- InMnF3 (Ama2), (100) surface, 4.1 Å film: r2SCAN (remark: not the ground state) EA 2.66 eV
- Pt3In2 (P6_3/mmc), Ni(Pt), 1 out of 24: PBEsol ΔE_sub 0.56 eV
- CaV2O5 (P2_1/m), Li(Ca), 1 out of 4: r2SCAN computed maximum bandgap in the neighbourhood of the Fermi energy 2.077 eV, computed HOMO-LUMO gap 0.000 eV
- AgLiCdSiSe3S (P1): r2SCAN (remark: doubtful) hole conductivity effective mass (directional harmonic mean) 0.870 m_0
- SmCoSb2 (P4/nmm), (100) surface, 4.3 Å film: vdW-DF2 DOS within ~0.2 eV of EF 2.220 states/eV per atom, spin polarization near the Fermi level 76.10 %, largest on-site spin moment 5.398 μ_B
- Ag5Cu4 (Fmmm), (010) slab, 8.1 Å thick film: optPBE-vdW DOS within ~0.2 eV of EF 0.338 states/eV per atom
- Y4GaTeSe2 (P2/m), V(Te)⁰, relative to the pure elements, supercell of 32 atoms: SevenNet-0 (machine-learned potential) E_form 3.46 eV
- Ti3Ir2Ge3 (P-62m), Si(Ge), 1 out of 9: LDA DOS within ~0.4 eV of EF 0.614 states/eV per atom
- KMgSbCl6 (P312): OFR2 formation enthalpy -1.56 eV per atom
- Ti6WO12 (R-3): MACE-MPA-0 (machine-learned potential) (remark: without LO-TO splitting) highest phonon wavenumber at q = 0 (without LO–TO splitting) 547 cm-1
- Ag2CuSn (Pmmn), (100) slab, 4.6 Å thick film: PBEsol electron work function 4.52 eV
- hexagonal FeGe (P6/mmm): r2SCAN DOS within ~0.2 eV of EF 0.552 states/eV per atom, spin polarization near the Fermi level -7.46 %, largest on-site spin moment 2.139 μ_B; vs experiment: ordered moment = 1.5 μB (B35-type hexagonal kagome (CoSn type), single crystal, for Fe, neutron scattering)
- Heusler TiPd2In: HSE06 computed electronic band gap 0.00 eV
- VFe4Au (F-43m): EV93 (remark: doubtful) DOS within ~0.4 eV of EF 0.680 states/eV per atom, spin polarization near the Fermi level -13.64 %, largest on-site spin moment 2.029 μ_B
- Li2ScMnS4 (P2/m), neutral Cu interstitial, 32-atom cell: r2SCAN+rVV10 DOS within ~0.4 eV of EF 0.200 states/eV per atom, spin polarization near the Fermi level 99.24 %, M_tot per cell 17 μ_B, largest on-site spin moment 4.162 μ_B
- CsLaCdTe3 (Cmcm): r2SCAN lattice parameter a 4.699 Å, unit-cell parameter b 17.03 Å, cell parameter along the c axis 12.31 Å; vs experiment: a = 4.639, b = 16.702, c = 12.168 Å (293 K, diffraction, on the paper's own axes)
- In3AlAs2Sb2 (Fmm2), V(In)⁰ (site 2 of 2), relative to the pure elements, supercell of 32 atoms: MACE-MPA-0 (machine-learned potential) E_form 1.55 eV
- Ti3VAl2C2 (P-3m1), B substituting for C (site 2 of 3), 25% B: r2SCAN lattice parameter a 3.030 Å, cell parameter along the c axis 27.20 Å, average nearest-neighbor distance at the 6-coordinate dopant site 2.117 Å, relative variation of the volume per atom 1.749 %
- LaCuCoP2 (I-4m2), (100) slab, 5.9 Å thick film: HSEsol total magnetic moment per atom 0.20 μB/atom
- Ti4Fe2As3 (Amm2), (010) slab, 22.1 Å thick film: r2SCAN (remark: doubtful) surface energy per unit area 1.71 J m⁻²
- CdHgZnS3 (P2_1): PBEsol V/N 22.9 Å³/atom
- Hg2ZnTe3 (Cc): PET-OMAD-S (machine-learned potential) (remark: without LO-TO splitting) highest phonon wavenumber at q = 0 (without LO–TO splitting) 176 cm-1
- W7MoN8 (P2), neutral W vacancy (site 3 of 4), 32-atom cell: optB88-vdW DOS within ~0.4 eV of EF 0.447 states/eV per atom
- TlCdCrCl6 (P312): r2SCAN+rVV10 total magnetic moment per atom 0.33 μB/atom
- Co3In2O8 (C2/m): r2SCAN total magnetic moment per atom 0.08 μB/atom
- TaRu3Si2 (P4/mmm), (101) slab, 11.1 Å thick film: r2SCAN DOS within ~0.2 eV of EF 0.459 states/eV per atom
- VFe2Ni (P4/mmm): r2SCAN (remark: doubtful) DOS within ~0.4 eV of EF 0.578 states/eV per atom, spin polarization near the Fermi level -84.42 %, largest on-site spin moment 2.442 μ_B
- Ag3Cu4 (R-3m): PBEsol elastic stiffness coefficient c33 211.6 GPa, elastic stiffness coefficient c44 34.95 GPa, ν_VRH 0.372, longitudinal sound velocity vl (polycrystalline) 4.399 km s⁻¹, transverse wave speed cT in a polycrystalline solid 1.984 km s⁻¹, Debye temperature from elastic constants 277.6 K
- Sc4RhPd3 (P4/mmm): PET-MAD-S 1.6 (machine-learned potential) arithmetic mean of the Voigt and Reuss shear moduli 40.99 GPa, Young's modulus (Voigt–Reuss–Hill average) 109.2 GPa, elastic stiffness coefficient c11 159.0 GPa, elastic stiffness coefficient c12 83.17 GPa, elastic stiffness coefficient c13 84.13 GPa, elastic stiffness coefficient c33 155.7 GPa
- LaRhNiSnSb (Cmme), In substituting for Sb, 1 in 6: HSE06 DOS within ~0.4 eV of EF 0.421 states/eV per atom
- Pd7CuAs2 (I4/mmm), Ge(As), 1 out of 6: PBEsol (remark: doubtful: it relaxed to a cell whose proportions differ from the given one's by over 8%) ΔE_sub -0.35 eV
- alpha-PbO2-type SnO2 (Pbcn), Lu(Sn), 12.5% Lu-doped: HSE06 computed maximum bandgap in the neighbourhood of the Fermi energy 2.749 eV, computed HOMO-LUMO gap 0.000 eV, M_tot per cell 1 μ_B, largest on-site spin moment 0.250 μ_B; vs experiment: SnO2 (Pbcn): band gap = 3.74 eV (film, optical transmission)